Computed values

compound, space group, theory, average volume per atom [Å3/atom], observed
Pt3Zr3Lu2, Cmcm, DFT (r2SCAN), 20.6, -
potassium iodide (KI), Cmcm, r²SCAN+rVV10, 40.3, KI (Fm-3m): volume = 43.78 Å³/atom (diffraction)
MoRb3HO4, I4/mcm, DFT (r2SCAN), 20.6, -
Ga4Cr, Im-3m, DFT (r2SCAN), 17.6, -
UIr3, Pm-3m, DFT (r2SCAN), 16.4, volume = 16.45 Å³/atom (diffraction)
4H-tin diselenide, -, optB86b-vdW, 26.2, SnSe2 (P-3m1): volume = 25.64 Å³/atom (diffraction)
La2Sb, I4/mmm, DFT-PBE, 32.9, volume = 32.32 Å³/atom (diffraction)
lead metasilicate (PbSiO3), Pnma, DFT (r2SCAN), 15.2, PbSiO3 (P2/c): volume = 14.93 Å³/atom (diffraction)
Ru2ThB2, Fddd, DFT (r2SCAN), 14.9, -
MgK2Cl4, I4/mmm, r²SCAN+rVV10, 26.5, -
Cd(IO3)2, Cc, r²SCAN+rVV10, 14.2, Cd(IO3)2 (P212121): volume = 15.86 Å³/atom (diffraction)
PdBa2F6, Cmce, r²SCAN+rVV10, 16.1, volume = 18.02 Å³/atom (diffraction)
CoNiGa3, P3m1, DFT (r2SCAN), 13.5, -
CsAs4O6I, P6/mmm, vdW-DF3-opt2, 19.8, -
Li5Si2BO8, Pc, DFT (r2SCAN), 8.9, -
PtRhGe2, Pmn2_1, DFT (r2SCAN), 15.7, -